Computed values

crystal; space group; system; expt.; functional; remark; calculated electronic band gap [eV]
tetragonal LaSi2NbO8; I-4m2; +2.25% equibiaxial strain in (001), other strain components zero; -; r2SCAN meta-GGA; -; 2.43
cubic BaPbTi2O6; Fm-3m; -; -; HSE06 hybrid DFT; -; 3.09
cubic AgW; Pm-3m; -; -; r2SCAN meta-GGA; -; 0.00
rhombohedral ZnI2; R-3m; -; ZnI2 (I41/acd): band gap 4.75 eV; vdW-DF2; -; 1.54
monoclinic NiIn4AuSn4; C2; -; -; LAK; -; 0.00
trigonal LuYO3; P3m1; -; -; GW (G0W0@PBE); doubtful: the result may have an error that comes from the set-up or the analysis; 4.43
orthorhombic ordered Mg0.75Hg0.25O; Cmmm; (100) biaxial strain, ε = -2.25%; -; HSE06@PBE; -; 2.30
cubic YF3; Fm-3m; -; -; HSE06@PBE; -; 8.27
MgZnSe2; P63mc; at 8 GPa; -; HSE06@PBE; -; 3.27
CdZnTe2; P-4m2; -; -; GW (G0W0@PBE); -; 1.44
trigonal ordered In0.5Ga0.5N; P3m1; -; In0.5Ga0.5N (alloy, wurtzite, P63mc): band gap 1.75 eV (film, 295 K, optical absorption); PBE0; -; 2.15
CdZnSi2O6; R3; -; -; HSE06@PBE; -; 4.80
orthorhombic HfGeTe4; Cmc2_1; (010) biaxial strain, ε = +1.5%; unstrained HfGeTe4 (Cmc21): optical gap 0.6 eV (assuming an indirect gap, at room temperature, from a Tauc plot of absorption); PBE+D3(BJ); -; 0.15
tetragonal Ba2TiPbO6; P4/mmm; -; -; r2SCAN meta-GGA; -; 0.42
rhombohedral Mo4Co3; R3; under an applied pressure of 10 GPa; -; DFT (PBE); -; 0.00
trigonal HgTe; P3_221; -; HgTe (zincblende, F-43m): band gap 0.0 eV (298 K, zero-gap, direct); HSE06 hybrid DFT; -; 0.89